crystal	symmetry	case	functional	result	measured
orthorhombic cobalt sulfarsenide (CoAsS)	Pmn2_1, #31	-	r2SCAN meta-GGA	average volume per atom 15 Å^3/atom	CoAsS (Pca21): volume 14.49 Å³/atom (diffraction)
SnTe	Pnma	temperature: 600, bands: hse06, carriers: electrons, doping: 19	phonons at Γ and the response to a field (r2SCAN+rVV10)	εs (AMSET input) 38.1; effective energy of the polar optical phonons 17 meV	-
BaPtSi3	I4mm	(103) surface	r2SCAN meta-GGA	γ_surf 0.9 J m-2	-
orthorhombic Ba4In2O7	Cmcm, #63	-	r2SCAN+rVV10	crystal density 6.10 g/cm3; energy relative to the most stable decomposition products 89 meV per atom; E_coh 5.07 eV per atom	-